Task: estimate the PET-OMAD-S (machine-learned potential) result for SrAgAs (P-6m2).
Answer: C44 20.96 GPa, polycrystalline Poisson's ratio ν (Hill average) 0.262, longitudinal wave velocity of the polycrystalline aggregate 3.913 km/s, transverse wave speed c$_{T}$ in a polycrystalline solid 2.222 km/s and θ$_{D}$ from the mean sound velocity 253.2 K
In experiments on SrAgAs (P63/mmc), the Debye temperature is 220 K (single crystal, calorimetric, low-temperature Cp/T fit with T^3 and T^5 terms).

Q: What does DFT-r2SCAN give for tetragonal PdGa$_{2}$Br$_{4}$Cl$_{2}$ (I4/mmm)?
A: The ΔE$_{f}$ is -0.6 eV per atom.

Q: What does MACE-MPA-0 (machine-learned potential) give for Nb3Ru2Mo4 (P-3m1)?
A: The V/N is 16 Å^3/atom.

Task: estimate the DFT-HSE06 result for tetragonal Ir$_{7}$Co (I4/mmm) (remark: doubtful: it includes the strain energy of another functional's geometry).
Answer: ΔE$_{f}$ -0.1 eV per atom

Q: What does GLLB-SC give for orthorhombic AlGaS$_{2}$Se (Cmc2$_{1}$) (under biaxial strain of +1.6% in the (010) plane, other dimensions fixed)?
A: The m$_{e}$* is 0.45 mₑ.

Task: estimate the DFT-PBEsol result for monoclinic Ge$_{5}$Se$_{7}$ (C2/m) (+2% strain applied along the [100] axis) (remark: doubtful).
Answer: electronic density of states near the Fermi level (within about 0.4 eV) 0.358 states/eV per atom

Q: What does DFT (LDA) give for monoclinic Cd$_{2}$Sn$_{2}$S$_{3}$Te (Cm) (remark: doubtful: it includes the strain energy of another functional's geometry)?
A: The ΔE$_{f}$ is -0.6 eV per atom.

Q: What does DFT-r2SCAN give for Sc2HfZr3Zn6 (I4mm) (-1% biaxial strain in the (001) plane)?
A: The cell parameter a is 4.621 Å, the unit-cell parameter c is 20.39 Å, the crystal density is 7.128 g/cc, the ⟨d$_{NN}$⟩ is 2.850 Å, the shortest Zr–X distance (X in the first shell) is 2.858 Å and the largest Zr–ligand distance in the first coordination shell is 2.906 Å.

Q: What does BLYP+D3(BJ) give for hexagonal Ga$_{2}$TeSe (P$\bar{6}$m2) (remark: doubtful: it relaxed to a cell whose proportions differ from the given one's by over 8%; without LO-TO splitting)?
A: The ω$_{max}$(Γ) is 307 cm⁻¹.

Q: What does PET-MAD-S 1.6 (machine-learned potential) give for hexagonal Sr$_{5}$Ga$_{5}$Pb (P$\bar{6}$m2)?
A: The V/N is 28 Å^3/atom.

Task: estimate the MACE-MPA-0 (machine-learned potential) result for tetragonal Lu$_{3}$Ru$_{2}$Pt (P4/mmm).
Answer: ΔE$_{f}$ -0.8 eV per atom

Q: What does HISS give for tetragonal La$_{2}$Bi$_{2}$In$_{2}$O (I4/mmm)?
A: The softest optical mode frequency at q = 0 (negative if unstable) is 43.73 cm⁻¹.

Task: estimate the DFT-r2SCAN result for hexagonal Hf$_{3}$Zr$_{3}$PtSb$_{2}$ (P$\bar{6}$2m) (under biaxial strain of +2% in the (0001) plane, other dimensions fixed).
Answer: electronic density of states near the Fermi level (within about 0.2 eV) 0.532 states/eV per atom, total energy per atom referenced to zero strain 16.58 meV/atom and average of the two in-plane principal stresses (tension taken as positive) 5.837 GPa

Task: estimate the DFT-PBEsol result for monoclinic Pt$_{3}$TeSe$_{3}$S$_{2}$ (Cm).
Answer: electronic density of states near the Fermi level (within about 0.2 eV) 0.213 states/eV per atom

Task: estimate the MEAM (force field) result for rhombohedral iron monoaluminide (FeAl) (R$\bar{3}$m) (remark: not the ground state).
Answer: V/N 14 Å^3/atom
When FeAl (Pm-3m) is measured, the volume is 12.32 Å³/atom (diffraction).

Q: What does OFR2 give for CaMnF6 (R-3)?
A: The ΔE$_{f}$ is -3.0 eV per atom.